DFT results

DFT (r2SCAN) predicts that Fe₃CoMn₃ (space group No. 8) (ε_biax = -1% in the (100) plane) (remark: doubtful) has a V/N of 10.0 Å3/atom. DFT (LDA) gives LaPtNiSi₂ (space group No. 107) a V/N of 16.7 Å3/atom. revPBE predicts that rock salt ZrN has a V/N of 12.3 Å3/atom. Experimentally, it has a volume of 11.99 Å³/atom (diffraction). DFT (PBE) predicts that RbCd₄As₃ (space group No. 166) has a V/N of 28.2 Å3/atom. In experiments on RbCd4As3 (R-3m), the volume is 26.70 Å³/atom (200 K, diffraction). rev-vdW-DF2 predicts that BiFeO₃ (space group No. 99) (at a pressure of 2 GPa) has a V/N of 12.8 Å3/atom. Experiment gives BiFeO3 (R3c) at ambient pressure a volume of 12.47 Å³/atom (295 K, diffraction). DFT (r2SCAN) predicts that HfTa₂N₃ (space group No. 164) has a V/N of 10.9 Å3/atom. DFT (LDA) gives PdMoTe₄ (space group No. 164) a V/N of 24.5 Å3/atom. optB88-vdW gives YTaO₄ (space group No. 115) (at a pressure of 3 GPa) a V/N of 11.3 Å3/atom. Experimentally, YTaO4 (P2/c) at ambient pressure has a volume of 12.21 Å³/atom (diffraction). DFT (PBEsol) predicts that LaFeO₃ (space group No. 221) (at a pressure of 1.5 GPa) has a V/N of 10.9 Å3/atom. As measured, LaFeO3 (Pnma) at ambient pressure has a volume of 12.10 Å³/atom (50 K, diffraction). DFT (r2SCAN) predicts that Hf6CO (space group P312) has a V/N of 17.6 Å3/atom. PBE+D3(BJ) gives ZrMo₂ReS₈ (space group No. 156) (ε_biax = -2.4% in the (0001) plane) a V/N of 17.5 Å3/atom. DFT (r2SCAN) gives TaNb₃C₃ (space group No. 160) (ε_biax = +1% in the (0001) plane) a V/N of 12.6 Å3/atom. PET-MAD-S 1.6+D3(BJ) (machine-learned potential) gives SiMoN₂F₄ (space group No. 38) a V/N of 14.2 Å3/atom. DFT (PBEsol) predicts that PdPtTe₂ (space group No. 164) (at a pressure of 2 GPa) has a V/N of 21.1 Å3/atom. DFT (PBEsol) predicts that HfNiSi₄ (space group No. 13) (at a pressure of 12 GPa) has a V/N of 13.0 Å3/atom. SevenNet-0 (machine-learned potential) gives perovskite HgTiO₃ (space group No. 167) a V/N of 11.8 Å3/atom.